Computed values

compound; symmetry; theory; remark; mean atomic volume [Å³ per atom]; expt.
In₈TeSeS₂; No. 8; r²SCAN; -; 27.1; -
CdHgSeTe; No. 160; Stillinger-Weber (force field); -; 30.9; -
TaWS4; Pmmn; r2SCAN+D3(BJ)+SOC; -; 18.7; -
MgNiO2; P-6m2; SevenNet-0 (machine-learned potential); -; 11.5; -
Cs₃K₃TeS₂Se₃; No. 146; GGA-PBEsol; -; 38.4; -
Ga₄SeSTe₄; No. 8; r²SCAN; -; 29.7; -
Cu₂GeSe₃; No. 36; SevenNet-0 (machine-learned potential); -; 22.3; Cu2GeSe3 (Cc): volume = 21.48 Å³/atom (293 K, diffraction)
BaSr₂Pd₂Cd₂; No. 15; GGA-PBEsol; doubtful: it relaxed to a cell whose proportions differ from the given one's by over 8%; 28.8; -
Rb₄Al₅In; No. 44; GGA-PBEsol; -; 32.3; -
CsKZn₂P₂; No. 12; PET-MAD-S 1.6 (machine-learned potential); -; 26.0; -
PdPt₂Pb₇; No. 42; EAM (force field); -; 27.9; -
Nb2Al3; C2/m; r²SCAN; -; 16.5; -
TiCo; Immm; MACE-MPA-0 (machine-learned potential); -; 13.4; -
BeCd₂Te₃; No. 36; HSE; -; 30.3; -
Ti₈CuNi₂Pt; No. 139; PET-OMat-S (machine-learned potential); -; 15.2; -
Ca₆SnSiO₂; No. 51; r²SCAN; -; 21.7; -